Computed values

PBE run on PbC3 (lead carbide) (P-4m2, No. 115), with the lattice vectors of SnC3 finished: average nearest-neighbour interatomic distance = 1.799 angstrom, mean distance d_avg of the 4 nearest atoms from the Pb site = 2.169 angstrom
LAK run on ordered GaP0.5Sb0.5 (P-4m2, No. 115), +1.5% (001) biaxial strain finished: theoretical band gap Eg = 0.55 eV
HSEsol run on BaBiO2Cl (Cmcm, No. 63), -1% (001) biaxial strain finished: theoretical direct band gap = 4.427 eV [experiment: unstrained BaBiO2Cl (Cmcm): band gap 3.71 eV (powder, UV-vis diffuse reflectance)]
SevenNet-l3i5 (machine-learned potential) run on ordered Sc0.25Ga0.75N (Pm-3m, No. 221) (remark: without LO-TO splitting) finished: highest-frequency Γ mode without LO–TO splitting = 545 cm⁻¹